Computed values

Mn₃Zn intermetallic (R-3m) by LDA (remark: doubtful) → volume per atom 10.7 Å3/atom
Nb₂Ru₅Al intermetallic (Pmmm) by r2SCAN → volume per atom 14.7 Å3/atom
Ti4Ru3 (R-3) by PBEsol → volume per atom 14.4 Å3/atom
MgZr₂Mo intermetallic (P4/mmm), +0.75% [001] uniaxial strain by PBEsol → volume per atom 20.0 Å3/atom
IrPt3 (P4/nmm) by PET-OMat-S (machine-learned potential) → volume per atom 15.3 Å3/atom
BaMnSb2 (P4/nmm) by r2SCAN → volume per atom 31.0 Å3/atom [observed: BaMnSb2 (I4/mmm): volume 31.22 Å³/atom (diffraction)]
cadmium oxide CdO (Fm-3m), -3% [001] uniaxial strain by r2SCAN → volume per atom 12.9 Å3/atom [observed: unstrained CdO (Fm-3m): volume 12.95 Å³/atom (diffraction)]
lead oxide PbO₂ (I4₁/amd), biaxial ε∥ = +3%, (100) plane by PBEsol → volume per atom 16.7 Å3/atom [observed: unstrained PbO2 (P42/mnm): volume 13.88 Å³/atom (diffraction)]